AsBBiIn (R3m), Se-on-Bi substitution, 14.3% Se doping by DFT (PBE) (remark: doubtful) => density of states within about 0.4 eV of the Fermi energy 0.161 states/eV per atom
ordered Zr0.5Ti1.5Te2P, neutral P vacancy (next to 4 Ti and 2 Zr) in a sheet, cell size N_atoms = 20 by DFT (LDA) => density of states within about 0.4 eV of the Fermi energy 0.538 states/eV per atom
ordered PbS0.25Se0.5Te0.25 (C2/m), (100) slab, film thickness 7.1 Å by DFT (PBEsol) => IP 5.15 eV
GeHfMg2O6 (R3), neutral Mg vacancy (site 2 of 2), cell size N_atoms = 40 by DFT (r2SCAN) => mean outward NN displacement Δr around the defect 0.111 angstrom, maximum atomic displacement in the host lattice 0.288 angstrom
ScSi2V (Pmn2_1), neutral antisite vanadium on the Si sublattice (next to 4 Sc, 2 Si and 3 V), cell size N_atoms = 32 by DFT (PBE) => mean outward NN displacement Δr around the defect 0.016 angstrom, maximum atomic displacement in the host lattice 0.212 angstrom
ZrNi, (010) film, about 15 Å thick, with Hf for the outermost Zr by DFT (PBE) => work function 3.89 eV
C6Li (P6/mmm), (10-10) slab, film thickness 7.5 Å by DFT (PBE) => surface energy per unit area 3.64 J m⁻²
SnSi7C8 (Pm), neutral C-on-Si antisite (site 5 of 7), 32-atom cell, from the pure elements by DFT (r2SCAN) => E_f 4.64 eV
L12-ordered AgAu3 by DFT (PBEsol) => atomic volume 16.9 Å³ per atom
ordered Zr0.5Ti0.5O2 (Pmma), (100) slab, film thickness 5.8 Å by LDA+U => theoretical E_gap 2.52 eV [measured: bulk Zr0.5Ti0.5O2 (alloy, Pbcn): band gap 3.65 eV (diffuse reflectance at room temperature)]
δ-HfN, (001) slab, film thickness 6.8 Å by DFT (PBEsol) => density of states within about 0.2 eV of the Fermi energy 0.316 states/eV per atom
HfMoN5Ti2Zr (Cm) by DFT (PBEsol) => ΔHf -1.58 eV per atom
Ca2GaO6Ta (I4/m) by LDA (VWN) => theoretical E_gap 4.29 eV
Co6PdPtSi8 (R3) by SevenNet-0 (machine-learned potential) => B0 197 GPa
alpha-quartz O2Si, (0001) slab, film thickness 7.3 Å by DFT (r2SCAN) => surface energy per unit area 2.59 J m⁻² [measured: O2Si (quartz, P3121): mean surface energy 0.78 J/m² (powder)]
Bi2Cl8Hg3S2 (C2/m) by SevenNet-l3i5+D3(BJ) (machine-learned potential) => G_VRH 9.71 GPa, Hill Young's modulus EH 26.42 GPa, polycrystalline Poisson's ratio ν (Hill average) 0.360
MgTe3Zn2 (P3m1), (11-20) slab, film thickness 6.7 Å by SevenNet-0 (machine-learned potential) => surface energy per unit area 0.27 J m⁻²
BiO6Pb2S6Sb3 (P1) by MACE-MPA-0 (machine-learned potential) (remark: doubtful: it relaxed to a cell whose proportions differ from the given one's by over 8%) => G_VRH 15.95 GPa, Hill Young's modulus EH 41.10 GPa, highest Γ-point phonon frequency of the simulation cell 602.9 cm-1, polycrystalline Poisson's ratio ν (Hill average) 0.289, vL (polycrystal) 3.102 km s⁻¹, transverse elastic wave velocity in the polycrystal 1.691 km s⁻¹
PbSnTe4Tl2, (100)-oriented slab, thickness ≈ 7 Å, indexed as {0001} in the underlying hexagonal cell, Cs substituted for the outermost Tl by DFT (PBEsol) => work function 1.56 eV
hexagonal GaN, (10-10) slab, film thickness 5.5 Å by PET-OMAD-S (machine-learned potential) => surface energy per unit area 1.58 J m⁻²
ordered Sc0.5In0.5N (P4/mmm), (110) slab, film thickness 4.6 Å by DFT (PBEsol) => surface energy per unit area 1.03 J m⁻²
Cd3S2Se (P3m1) by DFT (PBE) => unit-cell edge length a 4.249 angstrom, unit cell dimension c 20.79 angstrom
SnGe5N8 (R-3m) by DFT (PBE) => unit-cell edge length a 5.968 angstrom, unit cell dimension c 14.75 angstrom
Sb2Se2SnTe2 (R3m), free-standing 2D crystal, 1-layer by hybrid DFT (HSE06) (remark: doubtful) => IP 4.90 eV
La3YZr4O14 (R-3m) by DFT (PBE) (remark: doubtful: the cell and its end members may not have kept one structure) => La2Zr2O7–Y2Zr2O7 mixing energy (Fd-3m endmembers as reference) 1.950 meV/atom
CrNi3 (I4/mmm), (100) slab, film thickness 3.5 Å by revPBE (remark: not the ground state; doubtful: it includes the strain energy of another functional's geometry) => surface energy per unit area 2.48 J m⁻²
InGaPAs (Pmm2), neutral As vacancy, 32-atom cell, from the pure elements by DFT (LDA) (remark: doubtful: it includes the strain energy of another functional's geometry) => E_f 2.75 eV
Ba3ZrSn2O9 (P-3m1) by DFT (PBEsol) => BaSnO3–BaZrO3 mixing energy (Pm-3m endmembers as reference) -21.92 meV/atom
As5Ga7PSb (Cm) by DFT (r2SCAN) => unit-cell edge length a 6.986 angstrom, b lattice parameter 4.034 angstrom, unit cell dimension c 23.18 angstrom
2H-SnS2 (P-3m1), neutral Sn interstitial, 27-atom cell, S-rich by r2SCAN+D3(BJ) => E_f 3.48 eV
wurtzite MgTe, (11-20) slab, film thickness 4.6 Å by DFT (PBEsol) => electron affinity (EA) 3.06 eV
hexagonal BiNa3 (P6_3/mmc), (0001) slab, film thickness 14.4 Å by HSEsol => theoretical E_gap 0.45 eV [measured: BiNa3 (monolayer (single triple layer), (001) oriented, P63/mmc): band gap 0.44 eV (monolayer, film, 5 K, scanning tunnelling spectroscopy)]